SCAN+rVV10 run on LaTaO4 (I41/a), +2.4% biaxial strain in the (001) plane finished: volume = 14.3 Å³/atom; vs expt.: unstrained LaTaO4 (Cmc21): volume 13.72 Å³/atom (diffraction)
r2SCAN run on Be2Si2Bi3Sb (C2) finished: volume = 26.5 Å³/atom
r2SCAN+rVV10 run on GaNa4I3Cl2 (Cm) finished: energy of mixing from Na4GaI5 and Na4GaCl5 in the C2/m structure = 27.40 meV/atom
BLYP run on MgPtCuGa (F-43m) finished: energy of formation = -0.49 eV/atom
MVS run on ZrWGeS6 (P3m1) finished: density of states within about 0.2 eV of the Fermi level = 0.189 states/eV per atom
OFR2 run on Ta4Ge3P (C2) finished: volume = 17.0 Å³/atom
r2SCAN run on intermetallic Hf4NiGa (I422) finished: phonon-limited resistivity at 300 K = 97.4 μΩ cm
PET-MAD-S 1.6 (machine-learned potential) run on AuNa3 (I4/mmm) finished: volume = 23.9 Å³/atom
GFN1-xTB (tight binding) run on GaAlP2 (R-3m), +1% biaxial strain in the (0001) plane finished: lowest optical phonon at the zone centre (negative if imaginary) = 50.85 cm⁻¹
GFN1-xTB (tight binding) run on ordered Sn0.25Ge1.75C (P3m1) finished: volume = 16.5 Å³/atom
HISS run on intermetallic NbRu2Zn (Fm-3m), at p = 10 GPa finished: lowest optical phonon at the zone centre (negative if imaginary) = 204.2 cm⁻¹
LDA run on ordered Mg0.25Zn1.75Si (P-43m) finished: calculated band gap = 0.00 eV
r2SCAN run on ordered Cs0.75K0.25HO (P1) finished: lattice constant a = 5.997 Å, lattice constant b = 6.163 Å, lattice constant c = 6.177 Å, density = 3.969 g/cm³, mean distance to the nearest neighbour = 1.592 Å
LDA run on intermetallic MgYAuCu (F-43m) finished: density of states within about 0.2 eV of the Fermi level = 0.645 states/eV per atom, mean Fermi velocity = 5.596 10⁵ m/s
PBEsol run on intermetallic IrAgCu2 (P4/mmm), at p = 10 GPa finished: density of states within about 0.2 eV of the Fermi level = 0.872 states/eV per atom, mean Fermi velocity = 3.585 10⁵ m/s
r2SCAN+D3(BJ) run on ordered BCl1.5I1.5 (P-6), at p = 0.5 GPa (remark: without LO-TO splitting) finished: top optical phonon = 926 cm-1
rVV10 run on Bi3SbS4Te2 (Pm) (remark: doubtful: the cell and its end members may not have kept one structure) finished: energy of mixing from Bi2S2Te and Sb2S2Te in the R-3m structure = -0.923 meV/atom
r2SCAN run on scandium zinc silicide (Sc3Zn4Si2) (P-62m) finished: lattice constant a = 6.461 Å, lattice constant c = 4.087 Å, density = 5.087 g/cm³, mean distance to the nearest neighbour = 2.605 Å
HSE06 run on barium ruthenium iron oxide (BaRuFeO6) (P312) (remark: doubtful) finished: net moment = 0.00 μB/atom
HSE06 run on intermetallic PdAuIn2 (Fm-3m) finished: density of states within about 0.2 eV of the Fermi level = 0.195 states/eV per atom, mean Fermi velocity = 14.27 10⁵ m/s
AM05 run on intermetallic Zr6Cr3Ir2Pt (Cmmm) finished: density of states within about 0.4 eV of the Fermi level = 0.823 states/eV per atom, spin polarisation near the Fermi level = -35.62 %, largest spin moment on one atom = 1.216 μB
AM05 run on B20 PtAl (P213) finished: volume = 14.4 Å³/atom
r2SCAN-L run on PbGe5Si2 (Pmm2) (remark: doubtful: it includes the strain energy of another functional's geometry) finished: energy of formation = 0.13 eV/atom
PBEsol run on potassium platinum sulfide (K2PtS2) (Immm), biaxial ε∥ = +3%, (010) plane finished: calculated smallest direct gap = 1.709 eV
r2SCAN run on Ba2CaB2Te2Se4 (P-1) finished: transverse speed of sound in a polycrystal = 1.659 km/s, elastic Debye temperature = 175.9 K
PBEsol run on Al2GaAs2Sb (Pm) (remark: doubtful) finished: mean electronic relative permittivity = 11.80, long-wavelength refractive index (mean over directions) = 3.436
r2SCAN run on TaGeSi (Cmmm) finished: electron-phonon coupling constant λ = 0.290, electrons' mean free path at 300 K = 13.51 nm
PET-MAD-S 1.6 (machine-learned potential) run on ordered Sr0.5Ca1.5Pt3Zn (R3m) finished: energy of formation = -0.97 eV/atom
HSE12 run on intermetallic Ti2Cr (Cmcm) finished: lowest optical phonon at the zone centre (negative if imaginary) = 86.26 cm⁻¹
PBEsol run on lanthanum scandium indium nitride (LaSc2InN4) (Pmmm) (remark: without LO-TO splitting) finished: top optical phonon = 598 cm-1
Stillinger-Weber (force field) run on Cd4Zn2Se2Te3S (P1), -1% biaxial strain in the (100) plane finished: energy relative to the unstrained cell = 1.978 meV/atom, mean in-plane stress, positive in tension = -1.127 GPa
DD-RSH-CAM run on PdCsO6Br (P312) finished: calculated band gap = 4.84 eV